Calculated properties

| compound | space group | system | method | remark | result | measured |
|---|---|---|---|---|---|---|
| orthorhombic InSbTe4 | Cmc21 | - | HSE06 hybrid DFT | - | calculated minimum direct band gap 0.56 eV; bandgap calculated with spin–orbit coupling (SOC) 0.43 eV | - |
| Ag2CdSnTe4 | I-42m | - | HSE06 hybrid DFT | - | cell volume per atom 34.1 Å³ per atom | - |
| Li2CdSnS4 | Pmn21 | - | QSGW with the vertex | - | vertex-corrected QSGW band gap 3.84 eV; lowest direct QP bandgap (QSGW incl. vertex correction) 3.84 eV | band gap = 3.26 eV (powder, diffuse reflectance), band gap = 3.26 eV (orthorhombic) |
| monoclinic AgCdGaTe3 | Cc | - | derived from HSE06, and from the study of doping limits (r2SCAN+rVV10, against HSE06's band edges) | - | Fermi energy range ΔE_F between the two doping limits 0.66 eV | - |
| monoclinic Sm2MgPdO6 | P21/c | Ca at the Sm position | derived from HSE06, and from the study of a defect (r2SCAN, against HSE06's band edges, with one trapped carrier's self-interaction removed) | 4f levels left out | energy distance of the dopant acceptor level from the valence or conduction band edge, whichever is closer 0.45 eV | - |
| PdAl | R-3 | (52-70) surface | r2SCAN+rVV10 | - | work function Φ 4.81 eV | - |
| cubic PtIn6Ga2O8 | Fm-3m | - | r2SCAN meta-GGA | - | enthalpy of formation -1.67 eV atom⁻¹ | - |
| tetragonal ScAu4 | I4/m | - | r2SCAN meta-GGA | - | cell volume per atom 17.7 Å³ per atom | - |
| monoclinic Ca2Ti3O8 | C2/m | - | the study of doping limits (r2SCAN, against HSE06's band edges) | - | n-type doping limit below the CBM -0.32 eV; p-type doping limit above the VBM 1.75 eV | - |
| orthorhombic Sc3BO6 | Pnma | (021) surface | r2SCAN+rVV10 | - | ionization energy 7.10 eV | - |
| Ta4Ru | I4/m | - | r2SCAN+rVV10 | - | theoretical density 16.25 g/cm³; energy relative to competing phases 8 meV atom⁻¹; cohesive energy 8.19 eV atom⁻¹; electronic DOS g(E_F) 0.56 per eV per atom | - |
| orthorhombic vanadia (V2O5) | Pnma | - | r2SCAN meta-GGA | - | cell volume per atom 12.9 Å³ per atom | V2O5 (Pmmn): volume = 12.65 Å³/atom (diffraction) |
| cubic MoZn7 | Fm-3m | C in an interstitial position | r2SCAN meta-GGA | - | lattice volume expansion due to a single carbon interstitial 9.6 Å³; total magnetic moment of the cell with one extra C atom relative to the pristine cell 0.00 μB | - |
| rhombohedral InSb3O6 | R-3 | - | HSE06 hybrid DFT | - | calculated band gap 3.41 eV | - |
| tetragonal Hf3OsCu2 | P4/mmm | - | r2SCAN meta-GGA | - | energy relative to competing phases 49 meV atom⁻¹; electronic DOS g(E_F) 0.60 per eV per atom | - |
| tetragonal mercury indium selenide (HgIn2Se4) | I-4 | - | G0W0 with spin-orbit coupling | - | calculated band gap 1.51 eV | band gap = 1.58 eV (experimental column of Table 2) |